First-principles data

According to LDA, ordered Ta0.75Nb0.25Mo (P4/mmm, no. 123) (remark: doubtful: it includes the strain energy of another functional's geometry) has a ΔHf of -0.16 eV/atom.
At the PBEsol level, Fr3RbNa2BiAs (P3m1, no. 156) shows a mean atomic volume of 43.8 Å3/atom.
At the r2SCAN level, ordered Hg0.375Zn0.625S0.75Te0.25 (P3m1, no. 156) (uniaxial strain ∥ [0001]: -1%) shows a unit-cell edge length a of 4.089 Å, a c lattice constant of 26.52 Å, a D_calc of 5.950 g/cc, a mean nearest-neighbour distance of 2.416 Å, a distance from sulfur to the closest atom in its first coordination shell of 2.296 Å and a longest center-to-vertex distance in the S coordination polyhedron of 2.553 Å.
At the PBEsol level, SrRu2GeAs (Fmm2, no. 42) (Fmm2 configuration) (remark: doubtful: it relaxed to a cell whose proportions differ from the given one's by over 8%) shows a DOS within ~0.4 eV of EF of 0.486 states/eV per atom and a configurational energy (I4mm ordering taken as zero) of 0.749 meV per atom.
According to BEEF-vdW, Ti3VS3Se5 (P3m1, no. 156) (uniaxial [1-100] strain of +3%, laterally clamped) has a magnetization M of 0.09 μB/atom.
At the LDA level, ordered Ga0.5Al0.5N (Cm, no. 8) (ε_biax = +1.5% in the (100) plane) shows a calculated minimum vertical band gap of 2.849 eV.
According to LDA, C4H6 (C2/m, no. 12) (remark: doubtful) has a hole effective mass (harmonic mean over directions) of 1.026 m_0.
At the HSE06 level, 6H hexagonal perovskite Ba3SrTa2O9 (pressure: 9 GPa) shows a unit-cell edge length a of 5.964 Å, a c lattice constant of 14.84 Å, a D_calc of 7.302 g/cc, a mean nearest-neighbour distance of 2.101 Å, a distance from oxygen to the closest atom in its first coordination shell of 1.874 Å and a longest center-to-vertex distance in the O coordination polyhedron of 2.108 Å. Measurements on Ba3SrTa2O9 (P63/m) at ambient pressure find a = 6.078, c = 15.336 Å (diffraction).
At the PBEsol level, ordered W1.5Mo1.5Ni (P4mm, no. 99) shows a frequency of the lowest Γ-point optical mode (negative values denote imaginary frequencies) of 118.4 1/cm.
At the r2SCAN level, Ni3Ag2In (C2, no. 5) (pressure: 10 GPa) shows a mean atomic volume of 13.4 Å3/atom.
According to HSEsol, Ti4AgAl5 (P4/mmm) has a calculated bandgap energy of 0.00 eV.
According to SevenNet-l3i5 (machine-learned potential), LuMn2B6 (Immm, no. 71) has a frequency of the lowest Γ-point optical mode (negative values denote imaginary frequencies) of 102.6 1/cm.
According to HSE06+BSE, SrSnSb2O8 (C2/m, no. 12) has a binding energy of the lowest Q = 0 exciton of 0.792 eV, a lowest bright exciton energy of 2.628 eV and a real part of the complex refractive index at 589 nm with excitonic effects of 2.008.
At the r2SCAN level, VRuCo2 (P4/mmm, no. 123) shows a bulk modulus B of 281 GPa.
At the r2SCAN level, BaPb3O4 (P-62c, no. 190) shows a C13 of 16.22 GPa, a C33 of 106.2 GPa, a C44 of 25.76 GPa, a ν_VRH of 0.268, a longitudinal wave velocity of the polycrystalline aggregate of 2.650 km/s and a vt (polycrystal) of 1.491 km/s.
According to SCAN+rVV10, SnPt3S4Se4 (P3m1, no. 156) (pressure: 1 GPa) (remark: doubtful: the gap is so narrow that the bands may be crossed or inverted) has a calculated bandgap energy of 0.07 eV.